{"compound": "HfSe", "space_group": "P-6m2, hexagonal", "method": "r2SCAN", "volume [Å3/atom]": 19.2}
{"compound": "SnTe", "space_group": "P63/mmc, hexagonal", "method": "optB88-vdW", "volume [Å3/atom]": 34.9, "expt.": "SnTe (Fm-3m): volume 31.45 Å³/atom (diffraction)"}
{"compound": "FeCo", "space_group": "P21/m, monoclinic", "method": "PBEsol", "volume [Å3/atom]": 11.0, "expt.": "FeCo (Pm-3m): volume 11.66 Å³/atom (diffraction)"}
{"compound": "Sn3NbS8", "space_group": "Cmmm, orthorhombic", "system": "at 1.5 gigapascals", "method": "optB88-vdW", "calculated electronic band gap [eV]": 0.00}
{"compound": "MoTaS2Se2", "space_group": "P3m1, trigonal", "method": "LAK", "electronic DOS in a window of about ±0.2 eV centered on the Fermi energy [states/eV per atom]": 0.398}
{"compound": "Si2CGe", "space_group": "P3m1, trigonal", "system": "-3.6% axial strain in the [0001] direction", "method": "PBEsol", "remark": "without LO-TO splitting", "highest-frequency Γ mode without LO–TO splitting [cm⁻¹]": 751}
{"compound": "CSi3", "space_group": "P-4m2, tetragonal", "method": "LDA", "volume [Å3/atom]": 14.3}
{"compound": "InScCS", "space_group": "P3m1, trigonal", "method": "HSE03", "calculated direct band gap [eV]": 1.534}
{"compound": "CeHf3Si4", "space_group": "Pm", "system": "-1% uniaxial strain along [100]", "method": "SevenNet-l3i5 (machine-learned potential)", "volume [Å3/atom]": 18.4}
{"compound": "NiPtRu2", "space_group": "P3m1, trigonal", "method": "PBEsol", "volume [Å3/atom]": 13.2}
{"compound": "Al3NPAs", "space_group": "P3m1, trigonal", "method": "PBE+D3", "volume [Å3/atom]": 17.7}
{"compound": "hexagonal Pt2Si", "system": "under biaxial strain of +2.4% in the (0001) plane", "method": "PBEsol", "calculated electronic band gap [eV]": 0.00}
{"compound": "SnGe3Te4", "space_group": "Pm, monoclinic", "method": "PBEsol", "calculated electronic band gap [eV]": 0.21}
{"compound": "CoCrF2Cl2", "space_group": "Cmmm, orthorhombic", "method": "MACE-MPA-0 (machine-learned potential)", "K_0 [GPa]": 59}
{"compound": "B4N3As", "space_group": "Pmm2, orthorhombic", "system": "lattice fixed to that of B4N3P", "method": "PBEsol", "electronic DOS in a window of about ±0.2 eV centered on the Fermi energy [states/eV per atom]": 0.041}
{"compound": "InGaSe2", "system": "sheet, on the lattice of InGaS2", "method": "PBE", "average nearest-neighbour interatomic distance [Å]": 2.548, "thickness d from the bottommost to the topmost atom [Å]": 5.291, "average Se-site bond length (3 nearest neighbors) [Å]": 2.548}
{"compound": "CdSe", "space_group": "Fm-3m", "method": "PBEsol", "remark": "without LO-TO splitting", "highest-frequency Γ mode without LO–TO splitting [cm⁻¹]": 103, "expt.": "CdSe (wurtzite, P63mc): zone-centre TO phonon 174 cm⁻¹ (E1, Raman)"}
{"compound": "AsSbSe3", "space_group": "Pnma, orthorhombic", "method": "PET-OMat-S+D3(BJ) (machine-learned potential)", "formation enthalpy [eV atom⁻¹]": -0.18}
{"compound": "Sn2SrAs2", "space_group": "R-3m, rhombohedral", "system": "under biaxial strain of +1.6% in the (0001) plane", "method": "MACE-MPA-0 (machine-learned potential)", "volume [Å3/atom]": 28.9, "expt.": "unstrained Sn2SrAs2 (R-3m): volume 27.27 Å³/atom (diffraction)"}
{"compound": "rock-salt ZrN", "space_group": "Fm-3m", "system": "-1.2% biaxial strain in the (001) plane", "method": "rSCAN", "electronic DOS in a window of about ±0.2 eV centered on the Fermi energy [states/eV per atom]": 0.316, "mean magnitude of the group velocity on the Fermi surface [10⁵ m/s]": 10.54, "strain energy [meV/atom]": 7.197, "mean in-plane stress (negative in compression) [GPa]": -8.067}
{"compound": "PbZn3SSe2Te", "space_group": "Pm, monoclinic", "method": "PET-OMAD-S (machine-learned potential)", "shear modulus (VRH average) [GPa]": 17.73, "VRH-averaged elastic modulus E [GPa]": 46.38, "ν_VRH": 0.308, "longitudinal sound velocity v_l (polycrystalline) [km s⁻¹]": 3.339, "transverse acoustic velocity v_T in polycrystalline form [km s⁻¹]": 1.759, "θ_D from the mean sound velocity [K]": 197.4}
{"compound": "AlGa2In2Sb5", "space_group": "C2221, orthorhombic", "method": "PBEsol", "remark": "doubtful: it relaxed to a cell whose proportions differ from the given one's by over 8%", "formation enthalpy [eV atom⁻¹]": -0.08}
{"compound": "Ni9Mo2Ti", "space_group": "R3m, rhombohedral", "system": "[0001] axis strained by +1%, remaining dimensions unchanged", "method": "PBEsol", "electronic DOS in a window of about ±0.4 eV centered on the Fermi energy [states/eV per atom]": 0.859, "strain energy [meV/atom]": 1.302, "σ (uniaxial, tension positive) [GPa]": 3.902}
{"compound": "Hg2CuRu", "space_group": "P4/mmm, tetragonal", "system": "lattice fixed to that of CoCuHg2", "method": "PBE", "calculated electronic band gap [eV]": 0.00}
{"compound": "heazlewoodite (Ni3S2)", "system": "under biaxial strain of -3% in the (0001) plane", "method": "PBE", "electronic DOS in a window of about ±0.2 eV centered on the Fermi energy [states/eV per atom]": 0.416, "strain energy [meV/atom]": 22.35, "mean in-plane stress (negative in compression) [GPa]": -9.220}
{"compound": "γ-InSe", "space_group": "R3m", "system": "-2% uniaxial strain along [11-20]", "method": "PBE+D3(BJ)", "strain energy [meV/atom]": 2.047, "σ (uniaxial, tension positive) [GPa]": -1.129}
{"compound": "Bi2TeSe", "space_group": "P3m1, trigonal", "method": "rVV10", "volume [Å3/atom]": 33.6}
{"compound": "V6Na2O15", "space_group": "Cm, monoclinic", "method": "r2SCAN", "max. atomic spin moment m_s [Bohr magnetons]": 0.910}
{"compound": "Sn3SrO4", "space_group": "Cm, monoclinic", "method": "r²SCAN+rVV10", "volume [Å3/atom]": 17.4}
{"compound": "Hg2CdTe3", "space_group": "Imm2, orthorhombic", "system": "under biaxial strain of -1.2% in the (001) plane", "method": "LDA", "strain energy [meV/atom]": 1.266, "mean in-plane stress (negative in compression) [GPa]": -0.510}
{"compound": "SnSi7", "space_group": "P-43m, cubic", "method": "GW (G0W0@PBE)", "calculated electronic band gap [eV]": 0.66}
{"compound": "BSbO4", "space_group": "P6422, hexagonal", "method": "PBEsol+D3", "volume [Å3/atom]": 14.6}